Simulation summary

When Cu4Na3O8 (space group No. 2) is calculated with r²SCAN, the mean atomic volume is 12 A^3/atom.
We ran r²SCAN on Ir2CaP2 (space group No. 154) and found that its mean atomic volume is 18 A^3/atom. Measurements on it find a volume of 17.74 Å³/atom (diffraction).
When La2Sr2Se5 (space group No. 164) is calculated with r2SCAN+rVV10, the mean atomic volume is 32 A^3/atom.
When Rb2ZnI4 (space group P21/m) is calculated with r²SCAN, the mean atomic volume is 45 A^3/atom.
We ran r2SCANh on Bi3AlO6 (space group Cmc21) and found that its mean atomic volume is 15 A^3/atom.
We ran r²SCAN on V12O19 (space group No. 3) and found that its mean atomic volume is 11 A^3/atom.
We ran r²SCAN on Hf4C3O (space group No. 65) and found that its mean atomic volume is 12 A^3/atom.
When CuBa2H5 (space group No. 40) is calculated with r2SCAN+rVV10, the mean atomic volume is 16 A^3/atom.
When Ni2Lu2O7 (space group No. 12) is calculated with r2SCAN+U, the mean atomic volume is 14 A^3/atom.
We ran HSE06+D3 on ordered GaTe0.5Se0.5 (space group No. 51) and found that its mean atomic volume is 26 A^3/atom.
We ran rev-vdW-DF2 on MoNb3Te2 (space group No. 99) and found that its mean atomic volume is 21 A^3/atom.
When Ti2Ni2Pt (space group I4/mmm) is calculated with r²SCAN, the mean atomic volume is 14 A^3/atom.